Simulation summary

Compound  Space group  System  Theory  Remark  Result  expt.
MoRuCoAl  Pmmm  -  GGA-PBEsol  -  K0 238 GPa  -
AuSbS2  Pnma  -  GW (G₀W₀@PBE)  -  calculated VBM–CBM gap 1.11 eV  -
WO3  Pbcn  -  HSE  -  volume per atom 13.8 Å3/atom  WO3 (P21/c): volume 13.22 Å³/atom (diffraction)
Ti3B2O  Immm  -  r²SCAN+D3(BJ)-ATM  -  volume per atom 10.7 Å3/atom  -
Zr8Rh  I4/mmm  -  r²SCAN  -  crystal density 7.111 g/cc; nearest-neighbor distance averaged over all atoms 2.966 angstrom; cell parameter a 10.85 angstrom; length of lattice vector c 3.304 angstrom; mean bond length between the Zr site and its 14 nearest neighbours 3.257 angstrom  -
RbLaV2O6  Fm-3m  -  rSCAN  -  average DOS within approximately ±0.2 eV of the Fermi level 0.340 states/eV per atom  -
AlPO4  Cmcm  -  SevenNet-l3i5+D3(BJ) (machine-learned potential)  -  Hill-averaged shear modulus GH 93.00 GPa; modulus of elasticity (Hill average) 223.2 GPa; Poisson's ratio (Hill) 0.200; polycrystalline longitudinal sound velocity 8.452 km/s; isotropic aggregate VS 5.175 km/s; Debye temperature ΘD from the average sound velocity 797.0 K  AlPO4 (α-quartz type, P3121): shear modulus 33.02 GPa (298 K, Hill average from single-crystal constants, ultrasonic pulse), Poisson's ratio 0.09 (298 K, Hill average from single-crystal constants, ultrasonic pulse), longitudinal speed of sound 5.29 km/s (298 K, Hill average from single-crystal constants, ultrasonic pulse), transverse speed of sound 3.55 km/s (298 K, Hill average from single-crystal constants, ultrasonic pulse), Debye temperature 492.5 K (298 K, from elastic constants, ultrasonic pulse)
As3SeS2Cl3  P1  P1 order with 33% unlike pairs  HSE06+D3(BJ)  doubtful: it includes the strain energy of another functional's geometry  ΔEf -0.30 eV atom⁻¹  -
P4N6O  Pnnm  -  GGA-PBEsol  doubtful  hole eff. mass (directional harmonic avg.) 1.538 m_0  -
Mg4Ce2PtCu  Amm2  +2.25% shear strain between [100] and [010]  PET-OMat-S (machine-learned potential)  -  strain energy per atom 1.783 meV per atom; shear stress 1.121 GPa  -
NbMoSe4  R3m  at 4 GPa  DFT-LDA  -  average DOS within approximately ±0.4 eV of the Fermi level 0.381 states/eV per atom  -
Ti2Ta2Ru2Co3Ni3  P1  -  r²SCAN+rVV10  -  average DOS within approximately ±0.4 eV of the Fermi level 1.077 states/eV per atom  -
AlMoN2  P-3m1  -  r²SCAN  -  crystal density 6.821 g/cc; nearest-neighbor distance averaged over all atoms 2.055 angstrom; cell parameter a 2.833 angstrom; length of lattice vector c 5.286 angstrom; mean bond length between the Al site and its 6 nearest neighbours 2.004 angstrom  -
BaSrCeFeO6  F-43m  -  GGA-PBEsol  -  net magnetization 0.20 Bohr magnetons per atom  -
NbNi5Pd3  Imm2  -  MACE-MPA-0 (machine-learned potential)  without LO-TO splitting  ω_max(Γ) 229 1/cm  -
Na2AgF3  P-3m1  -  GGA-PBEsol  -  elastic modulus C11 73.81 GPa; elastic modulus C12 38.17 GPa; elastic modulus C13 47.64 GPa; elastic modulus C33 97.35 GPa; elastic modulus C44 -0.82 GPa  -
ordered PbS0.4Se0.2Te0.4  I4mm  +3% biaxial strain in the (110) plane  r²SCAN  -  cell parameter a 4.471 angstrom; length of lattice vector c 33.01 angstrom; crystal density 7.224 g/cc; nearest-neighbor distance averaged over all atoms 2.924 angstrom; minimum distance from Te to its nearest neighbors 3.095 angstrom; d_max from Te to its first coordination shell 3.802 angstrom  -
ordered Ba3Mo0.5W1.5O9  R3  -  GGA-PBEsol  -  hole eff. mass (directional harmonic avg.) 4.360 m_0  -
Ag2Sn2Te3  P21/c  -  optB88-vdW  -  calculated VBM–CBM gap 0.00 eV  -
Sn2As2Te5  P-3m1  -0.5% biaxial strain in the (0001) plane  rev-vdW-DF2  -  volume per atom 29.7 Å3/atom  -
Mn5Si2Al  I4/mmm  -  vdW-DF-cx  -  average DOS within approximately ±0.2 eV of the Fermi level 1.193 states/eV per atom; spin polarisation of the electronic states near the Fermi level 1.20 %; maximum atom-resolved spin moment 1.521 μB  -
FePt4Zn  P4/mmm  -4.5% biaxial strain in the (001) plane  AM05  -  net magnetization 0.57 Bohr magnetons per atom  -
Y2Ni3SnGe4  P-4m2  -  BEEF-vdW  -  average DOS within approximately ±0.2 eV of the Fermi level 0.334 states/eV per atom  -
FeRh2Ga3  P4/mmm  -  PET-OMat-S (machine-learned potential)  without LO-TO splitting  ω_max(Γ) 252 1/cm  -
Al2BAs3  Imm2  +2.25% shear strain between [001] and [100]  GGA-PBEsol  -  calculated VBM–CBM gap 0.60 eV  -
CsNaPdSi2  P-6m2  -  r²SCAN  -  volume per atom 37.0 Å3/atom  -
Ti3GeN2  P63/mmc  -  r²SCAN  -  cell parameter a 3.004 angstrom; length of lattice vector c 17.88 angstrom; crystal density 5.807 g/cc; nearest-neighbor distance averaged over all atoms 2.201 angstrom  -
ordered Sn0.4Ge0.6Se0.4Te0.6  Imm2  -  PET-OMat-S (machine-learned potential)  -  ΔEf -0.20 eV atom⁻¹  -
Nb5WC3N3  P3m1  -  HSE  doubtful: it includes the strain energy of another functional's geometry  ΔEf -0.75 eV atom⁻¹  -
ordered Ba0.25Sr0.75Se0.25Te0.75  Amm2  -2% biaxial strain in the (010) plane  PET-OMAD-S (machine-learned potential)  -  volume per atom 34.6 Å3/atom  -
InGa2Al3N6  P3m1  -1.5% biaxial strain in the (0001) plane  GGA-PBEsol  -  lowest zone-center optical phonon frequency (negative if imaginary) 69.20 1/cm  -
Al  Pm-3n  -  WC  -  average DOS within approximately ±0.2 eV of the Fermi level 0.395 states/eV per atom  -